First-principles data

monoclinic LaO<sub>19</sub>Ta<sub>7</sub> (Pm, monoclinic) was studied in hybrid DFT (HSE06), where its net magnetic moment equals 0.00 μB/atom. Within DFT (r2SCAN), tetragonal Ir<sub>2</sub>MgSb<sub>2</sub>Sc<sub>2</sub> (P-4m2, tetragonal) is found to have a bulk modulus of 131 GPa. Within hybrid DFT (HSE06), monoclinic AuNa<sub>2</sub>P (C2/c, monoclinic) is found to have a calculated least direct gap of 1.04 eV, a density of 4.74 g/cm³ and an energy above competing phases of -99 meV/atom. monoclinic Bi<sub>3</sub>InTe<sub>4</sub> (Pm, monoclinic) was studied in r2SCAN+rVV10, where its spin polarisation of the current, negative for the minority spin equals 0.00 %, its root-mean-square Fermi velocity equals 3.10 10⁵ m/s, its lowest plasma frequency of any direction equals 0.69 eV, its resistivity times mean free path equals 164.8 10⁻¹⁶ Ω m², its resistivity times mean free path, along the best axis equals 132.8 10⁻¹⁶ Ω m² and its resistivity times mean free path, along the worst axis equals 300.8 10⁻¹⁶ Ω m². monoclinic GeH<sub>3</sub>Si (C2/m, monoclinic) was studied in r2SCAN+rVV10, where its volume equals 14.5 Å³/atom. Within DFT (r2SCAN), orthorhombic Mg<sub>2</sub>O<sub>3</sub>Zn (Immm, orthorhombic) (temperature: 300, grain: 20) is found to have a lattice thermal conductivity along c at 300 K by the Boltzmann equation in r2SCAN of 15.74 W/(m K). Within r2SCAN+U, CrMoO3 (R-3) is found to have a largest atomic moment of 2.42 μB, a magnetisation of 0.00 T and a lead of parallel spins over the best other order of -171 meV per magnetic atom. trigonal Ba<sub>3</sub>Nb<sub>6</sub>O<sub>26</sub>Si<sub>4</sub> (P31m, trigonal) was studied in DFT (r2SCAN), where its formation energy equals -3.11 eV/atom. Zr2Rh (I4/mmm) was studied in DFT-PBEsol, where its bulk modulus equals 147 GPa. monoclinic Au<sub>2</sub>Pd<sub>7</sub>Y<sub>3</sub> (P2/m, monoclinic) was studied in r2SCAN+rVV10, where its bulk modulus equals 146 GPa. Within hybrid DFT (HSE06), orthorhombic ErITe (Pmmn, orthorhombic) (remark: 4f levels left out) is found to have a calculated band gap of 1.92 eV. Within r2SCAN with the gap of HSE06, with independent particles, triclinic Cu<sub>4</sub>Ga<sub>4</sub>P<sub>12</sub>Se<sub>4</sub>Si<sub>7</sub> (P1, triclinic) is found to have a highest principal refractive index at 1310 nm of 3.18. Within DFT (r2SCAN), zinc-blende GaN is found to have a largest coupling of a longitudinal thickness vibration of 0.5 %, a largest longitudinal piezoelectric strain coefficient of 1.3 pC/N, a largest longitudinal piezoelectric stress coefficient of 0.41 C/m², a largest transverse coefficient e31,f of a clamped film of 0.36 C/m², a largest longitudinal piezoelectric voltage coefficient of 14.4 mV m/N and a largest harvesting figure e31,f²/ε of 1.4 GPa. monoclinic KNbO<sub>3</sub> (Cc, monoclinic) was studied in DFT (r2SCAN), where its formation energy equals -2.72 eV/atom. Experiment gives KNbO3 (orthorhombic perovskite, Amm2) a formation enthalpy of -1336 kJ/mol (powder, 298 K, oxide melt solution calorimetry with thermochemical cycle). Ga8Sn3Te17 (P4) (light: sun, lifetime: 1, gap: HSE06, bands: semilocal) was studied in a photovoltaic cell's simulation (drift-diffusion, with HSE06's gap and AMSET on r2SCAN's bands), where its cell efficiency in sunlight equals 14.8 %, its open-circuit voltage in sunlight equals 0.63 V, its short-circuit current per watt in sunlight equals 313 mA/W and its fill factor in sunlight equals 74 %. monoclinic NiO<sub>6</sub>V<sub>2</sub> (C2/c, monoclinic) was studied in r2SCAN+U, where its bulk modulus equals 71 GPa.